DFT results

In the lab, YB2C2 (P4/mbm) shows a Debye temperature of 680 K (polycrystal, calorimetric, T^3 term of the heat capacity).
Q: What does PBEsol give for YB2C2 in P4/mbm?
A: The elastic modulus C33 is 227.5 GPa, the elastic modulus C44 is 94.72 GPa, the Poisson's ratio ν_H in the Hill approximation is 0.212, the aggregate compressional wave velocity V_P is 8.999 km s⁻¹, the polycrystalline transverse sound velocity is 5.442 km s⁻¹ and the Debye temperature from elastic wave velocities is 832.1 K.

Q: What does PBEsol give for RbYS2 in R-3m (-1% biaxial strain parallel to (0001))?
A: The elastic modulus C33 is 88.49 GPa, the elastic modulus C44 is 29.00 GPa, the strain-induced change in total energy is 1.720 meV per atom, the average in-plane stress (tensile positive) is -1.016 GPa, the Poisson's ratio ν_H in the Hill approximation is 0.249 and the aggregate compressional wave velocity V_P is 4.822 km s⁻¹.

Q: What does revPBE give for Ge3C in P-4m2?
A: The elastic modulus C33 is 156.1 GPa, the elastic modulus C44 is 72.45 GPa, the Poisson's ratio ν_H in the Hill approximation is 0.211, the Vickers hardness (empirical model) is 8.792 GPa, the aggregate compressional wave velocity V_P is 5.523 km s⁻¹ and the polycrystalline transverse sound velocity is 3.343 km s⁻¹.

Q: What does PBEsol give for InGaN2 in R-3m?
A: The elastic modulus C33 is 415.8 GPa, the elastic modulus C44 is 108.6 GPa, the Poisson's ratio ν_H in the Hill approximation is 0.295, the aggregate compressional wave velocity V_P is 6.381 km s⁻¹, the polycrystalline transverse sound velocity is 3.439 km s⁻¹ and the Debye temperature from elastic wave velocities is 514.9 K.

Q: What does r2SCAN give for Ta3HfC4 in P4/mmm?
A: The elastic modulus C33 is 660.1 GPa, the elastic modulus C44 is 195.2 GPa, the Poisson's ratio ν_H in the Hill approximation is 0.213, the aggregate compressional wave velocity V_P is 6.610 km s⁻¹, the polycrystalline transverse sound velocity is 3.990 km s⁻¹ and the Debye temperature from elastic wave velocities is 583.5 K.

Q: What does PBEsol give for Al2PAs in P3m1?
A: The elastic modulus C33 is 159.3 GPa, the elastic modulus C44 is 33.41 GPa, the Poisson's ratio ν_H in the Hill approximation is 0.279, the Vickers hardness (empirical model) is 6.212 GPa, the aggregate compressional wave velocity V_P is 6.608 km s⁻¹ and the polycrystalline transverse sound velocity is 3.661 km s⁻¹.

Q: What does LDA give for O3-sodium cobalt oxide in R-3m?
A: The elastic modulus C33 is 245.7 GPa, the elastic modulus C44 is 87.98 GPa, the Poisson's ratio ν_H in the Hill approximation is 0.250, the aggregate compressional wave velocity V_P is 7.593 km s⁻¹, the polycrystalline transverse sound velocity is 4.384 km s⁻¹ and the Debye temperature from elastic wave velocities is 698.8 K.

Experiment gives ScB2 (P6/mmm) a Debye temperature of 790 K (calorimetric).
Task: estimate the PBEsol result for AlB2-type ScB2 in P6/mmm.
Answer: elastic modulus C33 388.6 GPa, elastic modulus C44 194.4 GPa, Poisson's ratio ν_H in the Hill approximation 0.120, aggregate compressional wave velocity V_P 11.24 km s⁻¹, polycrystalline transverse sound velocity 7.383 km s⁻¹ and Debye temperature from elastic wave velocities 1123 K

Task: estimate the PBE result for Y2InN3 in P-3m1.
Answer: elastic modulus C33 295.8 GPa, elastic modulus C44 71.87 GPa, Poisson's ratio ν_H in the Hill approximation 0.268, aggregate compressional wave velocity V_P 6.455 km s⁻¹, polycrystalline transverse sound velocity 3.636 km s⁻¹ and Debye temperature from elastic wave velocities 498.1 K

Task: estimate the PBEsol result for AlBN2 in P-4m2.
Answer: elastic modulus C33 515.7 GPa, elastic modulus C44 212.2 GPa, Poisson's ratio ν_H in the Hill approximation 0.227, Vickers hardness (empirical model) 26.92 GPa, aggregate compressional wave velocity V_P 12.21 km s⁻¹ and polycrystalline transverse sound velocity 7.256 km s⁻¹

Q: What does PBEsol give for GaBPSb in P3m1 (under uniaxial strain of -4.5% in the [0001] direction)?
A: The elastic modulus C33 is 283.9 GPa, the elastic modulus C44 is 45.01 GPa, the strain-induced change in total energy is 30.80 meV per atom, the Poisson's ratio ν_H in the Hill approximation is 0.248, the aggregate compressional wave velocity V_P is 6.042 km s⁻¹ and the polycrystalline transverse sound velocity is 3.495 km s⁻¹.

Q: What does PBEsol give for T2-MgAl2C2?
A: The elastic modulus C33 is 228.2 GPa, the elastic modulus C44 is 89.23 GPa, the Poisson's ratio ν_H in the Hill approximation is 0.221, the aggregate compressional wave velocity V_P is 9.422 km s⁻¹, the polycrystalline transverse sound velocity is 5.639 km s⁻¹ and the Debye temperature from elastic wave velocities is 825.8 K.

Q: What does PBEsol give for BaAlGeH in P3m1 (-1.6% uniaxial strain along [0001])?
A: The elastic modulus C33 is 63.07 GPa, the elastic modulus C44 is 45.98 GPa, the strain-induced change in total energy is 0.980 meV per atom, the uniaxial stress (+ tensile, − compressive) is -0.873 GPa, the Poisson's ratio ν_H in the Hill approximation is 0.188 and the aggregate compressional wave velocity V_P is 4.708 km s⁻¹.

Q: What does PBEsol give for GaBP2 in P-4m2 (+1% biaxial strain parallel to (001))?
A: The elastic modulus C33 is 215.0 GPa, the elastic modulus C44 is 98.81 GPa, the strain-induced change in total energy is 2.084 meV per atom, the average in-plane stress (tensile positive) is 2.158 GPa, the Poisson's ratio ν_H in the Hill approximation is 0.203 and the aggregate compressional wave velocity V_P is 7.648 km s⁻¹.

Task: estimate the PBEsol result for LuBi2O4Br in P4/mmm.
Answer: elastic modulus C33 85.91 GPa, elastic modulus C44 30.04 GPa, Poisson's ratio ν_H in the Hill approximation 0.263, aggregate compressional wave velocity V_P 3.843 km s⁻¹, polycrystalline transverse sound velocity 2.178 km s⁻¹ and Debye temperature from elastic wave velocities 282.1 K

Q: What does PBEsol give for Cd2STe in P-4m2?
A: The elastic modulus C33 is 60.34 GPa, the elastic modulus C44 is 19.50 GPa, the Poisson's ratio ν_H in the Hill approximation is 0.364, the aggregate compressional wave velocity V_P is 3.579 km s⁻¹, the polycrystalline transverse sound velocity is 1.653 km s⁻¹ and the Debye temperature from elastic wave velocities is 179.8 K.

Q: What does PBEsol give for ScAlN2 in P3m1 (-1.5% biaxial strain parallel to (0001))?
A: The elastic modulus C33 is 218.7 GPa, the elastic modulus C44 is 60.51 GPa, the strain-induced change in total energy is 3.728 meV per atom, the average in-plane stress (tensile positive) is -3.316 GPa, the Poisson's ratio ν_H in the Hill approximation is 0.336 and the aggregate compressional wave velocity V_P is 8.705 km s⁻¹.

Q: What does PBEsol give for BeZnSTe in R3m?
A: The elastic modulus C33 is 141.1 GPa, the elastic modulus C44 is 29.88 GPa, the Poisson's ratio ν_H in the Hill approximation is 0.286, the aggregate compressional wave velocity V_P is 4.761 km s⁻¹, the polycrystalline transverse sound velocity is 2.608 km s⁻¹ and the Debye temperature from elastic wave velocities is 314.4 K.

In the lab, BN (F-43m) shows a Poisson's ratio of 0.12 (single crystal, dense-aggregate value from single-crystal elastic constants).
Task: estimate the rev-vdW-DF2 result for boron nitride (BN) in P-6m2.
Answer: elastic modulus C33 34.89 GPa, elastic modulus C44 5.85 GPa and Poisson's ratio ν_H in the Hill approximation 0.220

Task: estimate the r2SCAN result for W2Al3 in I4/mmm.
Answer: elastic modulus C33 310.9 GPa, elastic modulus C44 107.7 GPa, direction-averaged ω_p 4.350 eV, in-plane Drude plasma frequency 4.670 eV, ħω_p,c 3.626 eV and product of resistivity and electron mean free path, averaged over directions 13.46 10⁻¹⁶ Ω m²

Q: What does PBEsol give for Cd3SnS4 in P4/mmm?
A: The elastic modulus C33 is 145.6 GPa, the elastic modulus C44 is 28.31 GPa, the Poisson's ratio ν_H in the Hill approximation is 0.305, the aggregate compressional wave velocity V_P is 4.558 km s⁻¹, the polycrystalline transverse sound velocity is 2.416 km s⁻¹ and the Debye temperature from elastic wave velocities is 293.0 K.

Q: What does PBEsol give for indium oxyfluoride (InOF) in R-3m?
A: The elastic modulus C33 is 184.0 GPa, the elastic modulus C44 is 79.42 GPa, the Poisson's ratio ν_H in the Hill approximation is 0.372, the aggregate compressional wave velocity V_P is 5.621 km s⁻¹, the polycrystalline transverse sound velocity is 2.540 km s⁻¹ and the Debye temperature from elastic wave velocities is 373.9 K.

Task: estimate the PBEsol result for lanthanum scandate (LaScO3) in P-6m2 (lattice fixed to that of LaLuO3).
Answer: elastic modulus C33 283.9 GPa, elastic modulus C44 3.60 GPa and Poisson's ratio ν_H in the Hill approximation 0.378

Task: estimate the LAK result for rhombohedral potassium niobate in R3m.
Answer: elastic modulus C33 209.6 GPa, elastic modulus C44 29.24 GPa, Poisson's ratio ν_H in the Hill approximation 0.343, aggregate compressional wave velocity V_P 6.107 km s⁻¹, polycrystalline transverse sound velocity 2.983 km s⁻¹ and Debye temperature from elastic wave velocities 420.0 K